Simulation summary

| formula | space group | system | functional | remark | result | experiment |
|---|---|---|---|---|---|---|
| ordered InP0.5As0.5 | Pmn2_1 | +2.25% shear strain between [010] and [001] | r2SCAN meta-GGA | - | mean NN distance 2.579 Å; shortest In–X distance (X in the first shell) 2.554 Å; distance from In to its farthest first-shell neighbor 2.645 Å | - |
| cubic perovskite CoSrO3 | Pm-3m | spins alternating (110) planes | AM05 | - | net magnetization 0.00 Bohr magnetons per atom | CoSrO3 (cubic perovskite, Pm-3m): saturation moment per atom 0.5 μB |
| cubic Ti2MgO4 | - | - | r2SCAN meta-GGA | doubtful | volume 10.9 Å³ per atom | - |
| ordered GeSe0.25S0.25Te0.5 | P2/m | - | MACE-MPA-0 (machine-learned potential) | - | formation enthalpy -0.14 eV/atom | - |
| Sc3BPb | Pm-3m | - | MS2 | - | volume 20.5 Å³ per atom | volume 19.75 Å³/atom (diffraction) |
| SnSb | P4/mmm | +1.5% uniaxial strain along [110], other dimensions held | DFT (PBEsol) | - | density of states within about 0.2 eV of the Fermi energy 0.582 states/eV per atom | - |
| NbVCO | R3m | - | PET-OMAD-S (machine-learned potential) | - | VRH shear modulus G 74.30 GPa; Young's modulus (Voigt–Reuss–Hill average) 200.8 GPa; C11 353.2 GPa; C12 164.3 GPa; C13 166.7 GPa; C33 320.2 GPa | - |
| MnCsP3O9 | P-6c2 | - | PBE+U | - | a 7.012 Å; length of lattice vector c 10.31 Å | - |
| CoSi2 | P6/mmm | - | WC | - | density of states within about 0.2 eV of the Fermi energy 1.011 states/eV per atom | - |
| 3C-SiC | F-43m | -2% biaxial strain in the (111) plane | HSE06 hybrid DFT | - | calculated Eg 2.24 eV | unstrained SiC (3C, F-43m): band gap 2.36 eV (approximate) |
| RhP4 | Immm | - | DFT-LDA | - | wavenumber of the lowest-lying optical phonon at the Brillouin zone centre (negative if imaginary) 112.7 cm-1 | - |
| GaBP2 | P-4m2 | - | rSCAN | without LO-TO splitting | maximum zone-center phonon frequency (no LO-TO splitting) 684 cm-1 | - |
| hexagonal close-packed Ag | - | - | PBEsol+D3(BJ) | without LO-TO splitting | maximum zone-center phonon frequency (no LO-TO splitting) 199 cm-1 | - |
| ZnMg2O3 | P-6m2 | -1% biaxial strain in the (0001) plane | mBJ | - | calculated direct gap Eg,dir 4.194 eV | - |
| Cd3SeTe2 | C2 | - | DFT (PBEsol) | - | volume 28.5 Å³ per atom | - |
| CoN2 | P-3m1 | on the lattice of CoO2 | vdW-DF-cx | - | wavenumber of the lowest-lying optical phonon at the Brillouin zone centre (negative if imaginary) -318.3 cm-1 | - |